First-principles data

When Rb2Au2I5Cl (Cm, #8) (-3% biaxial strain in the (100) plane, other dimensions held) is calculated with r2SCAN, the calculated direct band gap is 0.518 eV.
When Mg5HgSTe5 (Cm, #8) is calculated with PBE (remark: doubtful: it includes the strain energy of another functional's geometry), the formation energy per atom is -0.82 eV/atom.
We ran PBE on CuO2 (Fd-3m) (at 2 GPa) and found that its density of states within about 0.4 eV of the Fermi energy is 0.775 states/eV per atom, its spin polarization around the Fermi energy is 62.21 % and its maximum site-projected spin moment is 0.327 μB.
We ran PBEsol on BaAg2In (R-3m, #166) and found that its formation energy per atom is -0.26 eV/atom.
We ran PBE on ZrMoO5 (Pm, #6) and found that its unit cell dimension a is 3.975 Å, its lattice parameter b is 3.795 Å, its c lattice constant is 6.591 Å, its crystal density is 4.511 g/cc, its average nearest-neighbour interatomic distance is 1.891 Å and its angle β between the conventional lattice vectors a and c is 98.44 °.
We ran r2SCAN on Ba2SbVO6 (P4/mmm) and found that its density of states within about 0.2 eV of the Fermi energy is 0.253 states/eV per atom, its spin polarization around the Fermi energy is 81.45 % and its maximum site-projected spin moment is 1.261 μB.
When Mg3Zn5O8 (P3m1, #156) (P3m1 order with 25% unlike pairs) is calculated with r2SCAN (remark: doubtful: it includes the strain energy of another functional's geometry), the formation energy per atom is -2.14 eV/atom.
We ran PBEsol on Ta2CrN3 (P-62m, #189) and found that its average volume per atom is 10.6 Å^3/atom.
We ran LAK on Cd2SSe (P-4m2, #115) and found that its calculated direct band gap is 1.407 eV.
We ran PBE on Cu3Pt (Fm-3m, #225) and found that its density of states within about 0.2 eV of the Fermi energy is 0.325 states/eV per atom, its average Fermi velocity is 7.559 10⁵ m/s, its polarization-averaged intraband plasma energy is 6.398 eV and its direction-averaged ρλ is 9.326 10⁻¹⁶ Ω m².
We ran PBE on Ag5InSn2 (Pmm2) (+0.8% biaxial strain in the (010) plane) and found that its unit cell dimension a is 4.912 Å, its lattice parameter b is 6.317 Å, its c lattice constant is 5.357 Å, its crystal density is 8.907 g/cc, its average nearest-neighbour interatomic distance is 3.006 Å and its shortest center-to-vertex distance in the In coordination polyhedron is 3.001 Å.
When alpha-CsCl (Pm-3m) (at 2 GPa) is calculated with HSE06@PBE, the calculated E_g is 6.51 eV. Measurements on CsCl (Pm-3m) at ambient pressure find a band gap of 8.2 eV.
When NbReSSe3 (P3m1, #156) is calculated with LDA, the formation energy per atom is -0.59 eV/atom.
We ran MACE-MPA-0 (machine-learned potential) on Cr2VAs2I2 (C2/m, #12) and found that its average volume per atom is 24.3 Å^3/atom.
We ran LDA on rocksalt scandium antimonide (-1% uniaxial strain along [001]) and found that its average volume per atom is 23.6 Å^3/atom. In the lab, unstrained ScSb (Fm-3m) shows a volume of 25.14 Å³/atom (diffraction).
When a sheet of NbSnTe4 is calculated with PBE, the vacuum work function is 5.01 eV.
We ran PBEsol on TiTaAl2 (Pmmm, #47) (at 3 GPa) and found that its density of states within about 0.2 eV of the Fermi energy is 0.641 states/eV per atom and its average Fermi velocity is 4.155 10⁵ m/s.
When a sheet of I (iodine) is calculated with PBE, the vacuum work function is 5.63 eV.
When Ca2ZrTiO6 (Pmm2, #25) is calculated with PBEsol (remark: doubtful), the conduction-band effective mass is 0.96 m₀.
When FePtB (Fmmm, #69) is calculated with LDA, the density of states within about 0.2 eV of the Fermi energy is 0.757 states/eV per atom, the spin polarization around the Fermi energy is -35.64 % and the maximum site-projected spin moment is 2.192 μB.
When WTiSi2 (Pmm2, #25) is calculated with r2SCAN, the average volume per atom is 14.6 Å^3/atom.
When Li2EuSiO4 (P3_121, #152) is calculated with PBE+U, the average volume per atom is 11.7 Å^3/atom.
When Al2PAs (R3m, #160) (+0.5% biaxial strain in the (0001) plane) is calculated with PBE0@PBE, the calculated direct band gap is 3.619 eV.
When SiGeO4 (I4_1md, #109) (+2% uniaxial strain along [001], other dimensions held) is calculated with PET-MAD-S 1.6 (machine-learned potential), the softest optical mode frequency at q = 0 (negative if unstable) is 213.2 cm-1.